Calculated properties

wurtzite InN [P63mc], +1.5% biaxial strain in the (0001) plane, other dimensions held
functional: PBE
calculated bandgap energy: 0.0 eV
experiment: unstrained InN (P63mc): band gap = 0.7 eV (photoluminescence)

ordered In$_{0.5}$Ga$_{0.5}$Se$_{0.5}$Te$_{0.5}$ [R3m]
functional: r²SCAN+D3(BJ)
average volume per atom: 30 Å³/atom

ordered Sn$_{0.5}$Ge$_{0.5}$S [P4/mmm]
functional: PET-OMAD-S (machine-learned potential)
average volume per atom: 21 Å³/atom

Ba$_2$CeZrO$_6$ [P4/mmm], under uniaxial strain of +2.4% in the [110] direction, other dimensions fixed
functional: SevenNet-0 (machine-learned potential)
strain-induced change in total energy: 6.462 meV/atom
σ (uniaxial, tension positive): 5.042 GPa

tetragonal perovskite barium titanium oxide, under uniaxial strain of +1% in the [001] direction
functional: rigid-ion Morse (force field)
remark: doubtful
lowest q = 0 optical phonon frequency ν$_{opt}$ (minus sign if imaginary): 190.5 1/cm

β-trisilicon tetranitride, under uniaxial strain of +1.6% in the [0001] direction, other dimensions fixed
functional: GFN1-xTB (tight binding)
hole eff. mass (directional harmonic avg.): 1.686 m_e
strain-induced change in total energy: 3.323 meV/atom
σ (uniaxial, tension positive): 5.785 GPa

monoclinic hafnium dioxide [P2$_1$/c]
functional: optB88-vdW
CBM effective mass: 1.31 m_e

La$_2$Ni$_2$I [P$\bar{6}$m2]
functional: PBE
average volume per atom: 26 Å³/atom

MgIr$_2$Ge [Fm$\bar{3}$m]
functional: r2SCAN
N(E) within ~0.2 eV of E$_F$: 0.342 states/eV per atom
⟨v$_F$⟩: 3.183 10⁵ m/s

Ni$_2$CuAg [F$\bar{4}$3m], in the Ni$_2$CuSn lattice
functional: LDA
N(E) within ~0.2 eV of E$_F$: 1.391 states/eV per atom
⟨v$_F$⟩: 1.543 10⁵ m/s
spin polarisation of the electronic states near the Fermi level: -40.48 %
largest local spin magnetic moment μ$_{spin}$: 0.207 Bohr magnetons

ScAlSb2 [R3m]
functional: PBE
a: 4.457 angstrom
c-axis lattice parameter: 22.98 angstrom
calculated density: 3.975 g/cm^3
average nearest-neighbor distance: 2.735 angstrom

SbVSe$_4$, 2D sheet, uniaxial strain ε$_{yy}$ = -0.8%, y in-plane and ⊥ shortest lattice vector
functional: PBE
total magnetic moment per atom: 0.1 μB per atom